* CrBr2Cl, 2D form: PBEsol largest spin moment on one atom 2.875 μB
* high-temperature clinoenstatite (MgSiO3) (#15), N dopant on an O site (N_O) (3-fold site), 8.33% N doping: PBEsol (remark: doubtful) largest spin moment on one atom 0.541 μB
* rhombohedral ScBiFe2O6 (#146): PBEsol largest spin moment on one atom 3.699 μB
* monoclinic CsVAs2Te7 (100) (#5), 10.6 Å thick: AM05 largest spin moment on one atom 1.411 μB
* FeBr3 (R-3): PBE largest spin moment on one atom 3.710 μB [measured: ordered moment = 4.9 μB (single crystal, for Fe, 4.8 K, single-crystal neutron diffraction)]
* zinc-blende CdSe, neutral Cd-site vacancy (V_Cd), 32-atom supercell: PBE+D4 largest spin moment on one atom 0.000 μB
* tetragonal CrTaO4 (#109): r2SCAN+rVV10 largest spin moment on one atom 2.408 μB
* RbCuBr3 (Pbcn), (010) surface, 12.2 Å film: r2SCAN (remark: not the ground state) largest spin moment on one atom 0.503 μB
* orthorhombic MnFeCo (#42): PBEsol largest spin moment on one atom 2.192 μB
* orthorhombic NaCoF4 (010) (#65), 10.7 Å thick: PBEsol largest spin moment on one atom 2.940 μB
* trigonal Zn15InS16 (#156): r2SCAN+D3(BJ)-ATM (remark: doubtful: the moment doesn't fit the electron count, so bands are partly filled on this k-mesh) largest spin moment on one atom 0.126 μB
* hexagonal Tl2VCS (11-20) (#187), 3.5 Å thick: LDA largest spin moment on one atom 1.305 μB
* tetragonal NaMnAs (#129): PBE largest spin moment on one atom 3.283 μB [measured: ordered moment = 4.01 μB (PbFCl type, for Mn, extrapolated to 0 K)]
* tetragonal VHfZrNbO8 (#82): rev-vdW-DF2 largest spin moment on one atom 1.750 μB
* tetragonal GeSi5N8 (#82), neutral Si-site vacancy (V_Si) (site 2 of 2), 28-atom supercell: r2SCAN (remark: doubtful) largest spin moment on one atom 0.513 μB
* orthorhombic Ba4AlFeNb2O12 (#38): TPSS (remark: doubtful) largest spin moment on one atom 0.991 μB, energy of mixing from Ba2FeNbO6 and Ba2AlNbO6 in the Pmm2 structure 29.62 meV/atom
* monoclinic Ca2Mn3O8 (#12): PBEsol largest spin moment on one atom 2.757 μB [measured: ordered moment = 2.5 μB (for Mn, 4 K, neutron powder diffraction)]
* rhombohedral Ba3Mn2O8 (#166): r2SCAN largest spin moment on one atom 1.678 μB
* RuNi, (100) film, about 8 Å thick ({111} on the underlying cubic axes), with Co for the outermost Ni: LDA (remark: doubtful) largest spin moment on one atom 1.190 μB
* GdN, (001)-oriented film, about 10 Å thick, with yttrium in place of the outermost gadolinium: PBE largest spin moment on one atom 6.786 μB
* In2GaN3 (P3m1), neutral In vacancy (site 3 of 4), 36-atom cell: PBE largest spin moment on one atom 0.495 μB
* orthorhombic Cd3ZnTe2Se2 (#35), neutral Te on the Zn site (Te_Zn), 32-atom supercell: PBE largest spin moment on one atom 0.559 μB
* cubic Co2FeSi (#225): LDA (VWN) largest spin moment on one atom 2.667 μB [measured: ordered moment = 2.6 μB (L2_1 full Heusler, for Fe, 300 K, XMCD at L2)]
* monoclinic MnPS3 (#12): LDA (remark: not the ground state) largest spin moment on one atom 4.013 μB [measured: ordered moment = 4.43 μB (monoclinic layered, antiferromagnetic, for Mn, neutron powder diffraction)]